First-principles data

| crystal | lab value | functional | remark | E_f [eV/atom] |
|---|---|---|---|---|
| C14 ZrMn2 | formation enthalpy = -74.1 kJ/mol (powder, high-temperature direct synthesis calorimetry) | DFT-r2SCAN | doubtful: it includes the strain energy of another functional's geometry | 0.04 |